First-principles data

| Formula | Symmetry | Case | Functional | Remark | Result | observed |
|---|---|---|---|---|---|---|
| ordered Hg0.25Zn0.75Te | I-42m, No. 121 | - | r2SCAN+rVV10 | - | D_calc 6.36 g/cc; ΔE vs. competing phases 5 meV/atom; cohesive energy (E_coh) 2.41 eV per atom | - |
| Hf3ScNi3TlTe8 | P3m1, No. 156 | - | r²SCAN | - | D_calc 7.29 g/cc; ΔE vs. competing phases 28 meV/atom; cohesive energy (E_coh) 4.45 eV per atom; electronic DOS g(E_F) 0.12 per eV per atom | - |
| W3Bi17O33 | P1, No. 1 | - | r2SCAN+U | - | frequency of the lowest-lying optical mode 28 cm^-1 | - |
| BiLa2NaSe2 | P-3m1, No. 164 | - | rev-vdW-DF2 | - | D_calc 6.00 g/cc; ΔE vs. competing phases 20 meV/atom | - |
| TaLu3O7 | C222_1, No. 20 | - | r²SCAN | - | a-axis lattice thermal conductivity at room temperature (r2SCAN, phonon BTE) 1.81 W m⁻¹ K⁻¹; lattice thermal cond. κ_latt ∥ b (T = 300 K, r2SCAN, Boltzmann eq.) 2.00 W m⁻¹ K⁻¹; c-axis phonon thermal conductivity κ_ph at room temperature (Boltzmann transport equation, r²SCAN meta-GGA) 2.65 W m⁻¹ K⁻¹; phonon mean free path at 50% cumulative lattice thermal conductivity at room temperature (BTE, r2SCAN) 18.0 nm; isotope-pure κ_ph at room temperature, averaged over directions (BTE, r2SCAN) 2.15 W m⁻¹ K⁻¹; four-phonon scattering fraction for heat-carrying modes at room temperature from the Boltzmann transport equation with r2SCAN 14.7 % | - |
| AgYTe2 | P-42_1m, No. 113 | temperature: 300 | Boltzmann equation in r2SCAN+rVV10 | - | r2SCAN BTE lattice thermal conductivity at room temperature, averaged over x, y and z 1.14 W m⁻¹ K⁻¹; 300 K lattice thermal conductivity (LTC) in the lowest-κ direction from r2SCAN Boltzmann transport calculations 1.14 W m⁻¹ K⁻¹; anisotropy factor κ_lat(max)/κ_lat(min) at room temperature from the BTE with the r2SCAN meta-GGA 1.01; mean ratio of phonon line width to phonon frequency at room temperature (DFT-BTE, r2SCAN) 4.61 %; r2SCAN BTE coherent share of κ_lat at room temperature 14.47 % | - |
| PbCO3 | P6_3mc, No. 186 | - | HSE06 with spin-orbit coupling | - | HSE06+SOC band gap indirectness (E_dir − E_g) 0.09 eV; valley splitting at the valence band maximum (HSE06) 11 meV; Rashba character of the spin texture around the conduction band minimum in HSE06 100 % | - |
| CaGa2O4 | P21/m | carriers: electrons | a thermal average over PBEsol's bands (fitted to HSE06's) | - | electron conductivity effective mass (HSE06) 0.371 m_e | - |
| AlMgKP2 | P3m1, No. 156 | - | HSE | - | total magnetic moment per atom 0.00 Bohr magnetons per atom | - |
| Zr6Hf5PtS24 | P-31m, No. 162 | - | HSE06+D3 | - | total magnetic moment per atom 0.00 Bohr magnetons per atom | - |
| GaZn | I4_1md, No. 109 | - | r²SCAN | - | average interband ε_2 from 800 to 2500 nm 62.9; average 700–1350 nm optical absorption per particle volume for a small spherical nanoparticle in water 2.0 μm² per μm³; average 400–700 nm optical absorption per particle volume for a small spherical nanoparticle in water 4.7 μm² per μm³ | - |
| Fe3Pd2 | I4/mmm | - | r²SCAN | - | largest atomic magnetic moment 3.27 μ_B; spontaneous magnetization 1.72 T; abs((N_↑ − N_↓)/(N_↑ + N_↓)) at E_F 56 %; FM stabilisation energy against the most favourable competing order 54 meV per magnetic atom | - |
| Ti3N | R-3c, No. 167 | - | r2SCAN, from the Fermi surface | - | mean free-carrier plasma frequency ω_pl 2.75 eV | - |
| BaNa2O | P4/nmm, No. 129 | spin-orbit: if heavy | r²SCAN | - | electrical resistivity due to phonon scattering at room temperature along the least resistive direction 5.74 μΩ-cm; resistivity anisotropy ρ_max/ρ_min 544.58; r2SCAN Ziman electron-phonon resistivity at 77 K, SOC-corrected where applicable 1.60 μΩ-cm; phonon-limited TCR at room temperature (r2SCAN, including any SOC correction) 0.352 % per K; r2SCAN Drude scattering time τ of electrons at room temperature, including any SOC correction 40.4 fs; plasma frequency (r2SCAN, with any SOC correction) 3.76 eV | - |
| Fr2Mg2(SO4)3 | P213 | - | HSE | - | total magnetic moment per atom 0.00 Bohr magnetons per atom | - |
| Pt2Zr4N | Fd-3m, No. 227 | - | r²SCAN | - | computed band gap 0.00 eV | - |
| InBiS3 | Pnma, No. 62 | - | r²SCAN | - | D_calc 5.69 g/cc; ΔE vs. competing phases -7 meV/atom; cohesive energy (E_coh) 3.31 eV per atom | - |
| AcCd2Zn2 | I4/mmm | - | r²SCAN | - | elastic shear modulus 24.1 GPa; Young's modulus E 64 GPa | - |
| Li3CdGeP3 | Cc | bands: hse06, direction: fastest, kelvin: 300, field: 100, length: 50 | ensemble Monte Carlo (on r2SCAN's valleys corrected by HSE06) | with couplings borrowed from higher states | electron peak velocity v_peak 0.90 10⁷ cm/s; field required for 90% of maximum electron velocity 84 kV/cm; (v_peak − v_d(2E_peak))/v_peak for electrons 9 %; electron v_d (100 kV/cm) 0.85 10⁷ cm/s; average electron energy at 100 kV/cm 0.086 eV; average electron transit velocity for the first 50 nm traveled in a 100 kV/cm field 0.84 10⁷ cm/s | - |
| Be2Mg3N3F | P2_1/m, No. 11 | - | GW (G₀W₀@r2SCAN) | - | computed band gap 4.19 eV | - |
| Hf2Si3 | Pmmn, No. 59 | - | r2SCAN+rVV10 | - | degree of current spin polarization (negative when minority-spin dominated) 0.00 %; rms group velocity of electrons at the Fermi energy 5.87 10⁵ m/s; lowest intraband plasma frequency over all polarization directions 2.93 eV; ρ_0λ 19.5 10⁻¹⁶ Ω m²; minimum ρλ over the transport axes 15.8 10⁻¹⁶ Ω m²; resistivity–mean free path product along the least favorable axis 31.8 10⁻¹⁶ Ω m² | - |
| Zr2CS MAX phase | P63/mmc | - | phonons alone in r2SCAN, at 300 K | - | r2SCAN electron mean free path at room temperature, including any spin-orbit correction 19.7 nm; ρ_ph(300 K) 16.11 μΩ-cm | resistivity 176 μΩ cm (211 MAX phase, hexagonal, ceramic, 99.2% dense, 293.15 K, four-probe) |
| InS9 | P-3, No. 147 | - | HSEsol | - | computed band gap 2.93 eV | - |
| Mg2GeS4 | Pnma | - | r2SCAN+rVV10 | - | volume 20.3 Å³ per atom | - |
| Cs4Dy3BiS8 | R-3m | - | r²SCAN | - | formation energy from the elements -1.84 eV per atom | - |
| Ag4SbPS6 | Cm, No. 8 | - | r²SCAN | - | D_calc 4.79 g/cc; ΔE vs. competing phases 39 meV/atom; cohesive energy (E_coh) 3.15 eV per atom | - |
| MnSr8Ge | R3m, No. 160 | - | r²SCAN | - | largest atomic magnetic moment 3.92 μ_B; spontaneous magnetization 0.11 T; abs((N_↑ − N_↓)/(N_↑ + N_↓)) at E_F 28 %; FM stabilisation energy against the most favourable competing order 31 meV per magnetic atom | - |
| beta-AuTi3 | Pm-3n, No. 223 | - | r²SCAN | - | volume 16.5 Å³ per atom | volume 16.54 Å³/atom (diffraction) |
| Ga9Cd4Ag5Te20 | R3, No. 146 | - | r2SCAN+rVV10 | - | formation energy from the elements -0.32 eV per atom | - |
| kesterite SnFeAg2S4 | - | - | r²SCAN | - | D_calc 4.69 g/cc; ΔE vs. competing phases 14 meV/atom; cohesive energy (E_coh) 3.58 eV per atom | SnFeAg2S4 (hocartite, I-42m): density 4.77 g/cm³ (calculated for ideal formula, X-ray cell) |
| InZnCsAs2 | Cccm, No. 66 | - | HSE06+D3 | - | total magnetic moment per atom 0.00 Bohr magnetons per atom | - |
| BiLiSe2 | I4_1/amd, No. 141 | (100) surface plane | r2SCAN+rVV10 | - | surface energy per unit area 0.31 J/m^2 | - |